| Compound | Symmetry | System | Method | Remark | Result | experiment |
|---|---|---|---|---|---|---|
| TaNb2WC4 | Pmm2, no. 25 | (001) plane strained biaxially by +3% | PBE | - | theoretical E_gap 0.00 eV | - |
| ScBN2 | R3m, no. 160 | - | HSE03 | - | theoretical E_gap 3.42 eV | - |
| NaAg2 | Fd-3m, no. 227 | under an applied pressure of 2.5 GPa | revPBE | - | DOS near EF (about ±0.2 eV) 0.267 states/eV per atom | - |
| Ti3WSi4 | Pmmm, no. 47 | - | PBEsol | - | formation energy from the elements -0.46 eV atom⁻¹ | - |
| tetragonal barium titanate | - | (001) plane strained biaxially by -0.75% | PET-MAD-S 1.6 (machine-learned potential) | - | strain energy 1.269 meV atom⁻¹; average in-plane stress (tensile positive) -2.072 GPa | - |
| HfVO4 | I-4m2, no. 119 | same cell size and shape as TiVO4 | PBE | - | mean nearest-neighbour distance 1.908 angstrom; ⟨dNN⟩ (Hf site, 6-fold coordination) 2.017 angstrom | - |
| Ga3P2Sb | P3m1, no. 156 | - | PET-OMat-S (machine-learned potential) | - | atomic volume 23.7 A^3/atom | - |
| Cu2GaAlTe4 | I-4, no. 82 | - | LDA | - | theoretical Eg (direct) 0.388 eV | Cu2GaAlTe4 (alloy, I-42d): band gap = 1.65 eV (film, optical absorption) |
| Al3As2Sb | P3m1, no. 156 | - | r2SCAN | - | electron effective mass m* 0.21 m0 | - |
| TaV3N4 | Pmm2, no. 25 | - | PBEsol | - | theoretical density 8.993 g/cc; mean nearest-neighbour distance 2.066 angstrom; cell length a 2.785 angstrom; unit-cell edge length b 5.382 angstrom; lattice parameter c 4.802 angstrom; ⟨dNN⟩ (V site, 6-fold coordination) 2.079 angstrom | - |
| Pb4SSe3 | Pmm2 | - | PBE | - | theoretical Eg (direct) 0.296 eV | - |
| SrFe2Al2O7 | C2/c, no. 15 | - | PBE+U | - | atomic volume 14.5 A^3/atom | - |
| Ti4Ta3VC8 | C2/m, no. 12 | uniaxial [001] strain of -2.4% | r2SCAN | - | cell length a 10.73 angstrom; unit-cell edge length b 6.211 angstrom; lattice parameter c 5.220 angstrom; theoretical density 8.900 g/cc; mean nearest-neighbour distance 2.147 angstrom; shortest Ta–X distance (X in the first shell) 2.172 angstrom | - |
| Hf3SnO8 | Cmmm, no. 65 | - | PBE | - | atomic volume 11.0 A^3/atom | - |
| MoAg | Cmmm, no. 65 | uniaxially strained by +2% along [001], zero transverse strain | PBE | doubtful | mean magnitude of the group velocity on the Fermi surface 4.925 10⁵ m/s | - |
| BaPbAsI | Pmm2, no. 25 | - | PBE | - | formation energy from the elements -0.73 eV atom⁻¹ | - |
| ZnSnGe2O4 | I4mm, no. 107 | - | LDA | - | atomic volume 14.0 A^3/atom | - |
| CsKY2Cd2N4 | I-42m, no. 121 | (001) plane strained biaxially by +0.8% | r²SCAN+rVV10 | - | electron effective mass m* 0.25 m0 | - |
| Mo2S2SeTe | P3m1, no. 156 | - | LDA | - | formation energy from the elements -0.77 eV atom⁻¹ | - |
| NaZnAs | P4/nmm | +1.5% biaxial strain in the (001) plane | PBEsol | - | atomic volume 20.4 A^3/atom | - |
| Li6MnNi2O6 | C2/c, no. 15 | - | PBE+U | - | formation energy from the elements -1.78 eV atom⁻¹ | - |
| Ag5AuIn2 | C222, no. 21 | uniaxial [010] strain of +1.6% | PBEsol | doubtful | strain energy 0.625 meV atom⁻¹ | - |
| SiSn | I-4m2, no. 119 | - | PBEsol | - | cell length a 5.299 angstrom; lattice parameter c 2.990 angstrom; theoretical density 5.806 g/cc; mean nearest-neighbour distance 2.753 angstrom | - |
| PbAl2HfO6 | P4/mmm, no. 123 | under an applied pressure of 4 GPa | PBEsol | - | electron effective mass m* 0.48 m0 | - |
| Cd2SSe | P-4m2, no. 115 | - | PBE | - | atomic volume 27.7 A^3/atom | - |
| Ti2NbN3 | C2/m, no. 12 | C2/m-ordered, unlike-pair fraction 50% | SevenNet-0 (machine-learned potential) | - | atomic volume 10.1 A^3/atom | - |
| GaAl5P3As3 | P3m1, no. 156 | - | rev-vdW-DF2 | - | atomic volume 22.2 A^3/atom | - |
| Mg2CoAlO5 | Ima2, no. 46 | - | PBE+U | - | atomic volume 9.8 A^3/atom | - |
| Ba2VGa3O8 | P21 | - | PBE+U | - | total magnetic moment per atom 0.14 μB/atom | - |
| PtIr2NiSi4 | Pm, no. 6 | - | PET-OMat-S (machine-learned potential) | - | lowest ω_opt(Γ) (< 0 if imaginary) 74.76 cm⁻¹ | - |
| SiGe | I-4m2, no. 119 | - | PBEsol | - | polycrystalline shear modulus in the Voigt-Reuss-Hill approximation 55.45 GPa; VRH Young's modulus 135.7 GPa; c11 163.9 GPa; c12 28.00 GPa; c13 53.89 GPa | - |
| titanium orthosilicate | F-43m, no. 216 | same cell size and shape as GeSiO4 | PBEsol | - | mean nearest-neighbour distance 1.610 angstrom; ⟨dNN⟩ (Ti site, 4-fold coordination) 1.744 angstrom | - |